DFT results

Mn5SeTe4 (space group I-4m2, #119), spin-paired calculation by LDA => computed band gap 0.00 eV
Pd3NiAu2 (space group P4/mmm), on the lattice of Pd3NiCu2 by PBEsol+DMFT => computed band gap 0.00 eV
SrMnCdP (space group P4/nmm, #129) by PBEsol+DMFT => computed band gap 0.00 eV
CaZnC2O6 (space group R-3, #148) by DD-r2SCANH => computed band gap 8.44 eV
Na6CrFeSi2C2O14 (space group Pm, #6), under +1.5% shear between [010] and [100] by HSE06 (remark: not the ground state) => computed band gap 3.67 eV
HfZrS2Se2 (space group P2/m) by r2SCAN+rVV10 => computed band gap 0.73 eV
TiVCSi (space group P-3m1, #164), uniaxial [0001] strain of -0.8% by HSE12s => computed band gap 0.00 eV
Hf3CN2 (space group C2/m, #12), C2/m ordered phase, 44% dissimilar pairs by PBEsol => computed band gap 0.00 eV
Mg2Ga (space group P-62c) by mBEEF => computed band gap 0.00 eV
ScInSi2O7 (space group Imma, #74), (001)-plane biaxial strain: -2% by PBEsol => computed band gap 2.87 eV
La4In3 (space group R-3, #148) by SOGGA => computed band gap 0.00 eV
Mg2Cd3S3Se2 (space group R3m, #160) by HSE06 => computed band gap 1.95 eV
Li6TaBiO8 (space group Fmm2, #42) by GW (G0W0@PBEsol) => computed band gap 4.29 eV
AlGa2N2P (space group Imm2, #44) by HSE06 => computed band gap 1.10 eV
Cs2Eu2PAs (space group P4mm, #99) by MGGAC => computed band gap 0.00 eV
Hf2Cr2AlC3 (space group P63/mmc, #194) by PBEsol+DMFT => computed band gap 0.00 eV
Cs6BiSbTe6 (space group R3m, #160) by HSE06 => computed band gap 1.71 eV
RbCr5S8 (space group C2/m, #12), (001)-plane biaxial strain: +0.5% by mTASK => computed band gap 0.60 eV
BaSrPb2Se4 (space group P2/m, #10) by HSE06 => computed band gap 2.14 eV
Mg4PdAg2 (space group R-3m, #166) by HSE06 => computed band gap 0.00 eV
W2SSe2Te (space group P3m1), -0.8% biaxial strain in the (0001) plane by r2SCAN+D3(BJ) => computed band gap 0.79 eV
BaAl2Ga2O7 (space group P63/m, #176), under 3 GPa by optB88-vdW => computed band gap 4.19 eV
Au4AlGa3Te8 (space group P1, #1), at the lattice parameters of Ag4AlGa3Te8 by HSE06 => computed band gap 0.99 eV
Au3Sn (space group Pmmn, #59) by vdW-DF3-opt1 => computed band gap 0.00 eV
palmierite-type strontium orthovanadate by PBEsol => computed band gap 3.61 eV; vs expt.: band gap 3.45 eV (powder, 295 K, UV-visible diffuse reflectance)
Cr3S4 (space group R-3, #148), under 8 GPa by r2SCAN => computed band gap 0.00 eV
magnesium metasilicate (space group P21/c, #14), (100)-plane biaxial strain: +1% by DD-PBE0 => computed band gap 8.48 eV; vs expt.: unstrained MgSiO3 (enstatite, Pbca): band gap 8.8 eV (300 K, normal-incidence specular reflectance)
TbPtC2 (space group Amm2, #38), uniaxial [100] strain of +1% by HSE06 => computed band gap 0.00 eV
BeCu2GeS4 (space group I-4, #82) by ωB97X => computed band gap 7.10 eV
Au3Cu7 (space group C2/m), +2.4% uniaxial strain along [100], other dimensions held by HISS => computed band gap 0.00 eV
In2BiS (space group P4/mmm, #123) by PBEsol => computed band gap 0.00 eV
SrMgNiPdSi2 (space group P21/m) by HSE06 => computed band gap 0.00 eV